Calculated properties

Experiment gives MgTiO3 (R-3) a highest zone-centre phonon of 714 cm⁻¹ (powder, 293 K, Raman spectroscopy). PET-OMAD-S (machine-learned potential) predicts that geikielite (MgTiO3) (R-3) (remark: without LO-TO splitting) has a maximum zone-center phonon frequency (no LO-TO splitting) of 696 1/cm.
As measured, CoSbTi (half-Heusler, F-43m) at ambient pressure has a highest zone-centre phonon of 264 cm⁻¹ (300 K, Raman spectroscopy). DFT-r2SCAN predicts that half-Heusler CoSbTi (at 8 GPa) (remark: without LO-TO splitting) has a maximum zone-center phonon frequency (no LO-TO splitting) of 286 1/cm.
DFT-PBEsol predicts that C2SiZr (#160) (remark: without LO-TO splitting) has a maximum zone-center phonon frequency (no LO-TO splitting) of 891 1/cm.
PET-OMAD-S (machine-learned potential) predicts that L12 Al3Hf (remark: without LO-TO splitting) has a maximum zone-center phonon frequency (no LO-TO splitting) of 305 1/cm.
DFT-PBEsol predicts that cubic BaCl2 (#225) (remark: without LO-TO splitting) has a maximum zone-center phonon frequency (no LO-TO splitting) of 163 1/cm.
rigid-ion Morse (force field) predicts that MgO2Zn (#160) (+1.5% biaxial strain in the (0001) plane) (remark: without LO-TO splitting) has a maximum zone-center phonon frequency (no LO-TO splitting) of 635 1/cm.
DFT-r2SCAN predicts that TaRhAl2 (P4/mmm) (remark: without LO-TO splitting) has a maximum zone-center phonon frequency (no LO-TO splitting) of 366 1/cm.
Experimentally, CsF (Fm-3m) has a highest zone-centre phonon of 127 cm⁻¹ (film, far-infrared transmission). DFT-PBEsol gives rock-salt CsF (Fm-3m) (at 4 GPa) (remark: without LO-TO splitting) a maximum zone-center phonon frequency (no LO-TO splitting) of 162 1/cm.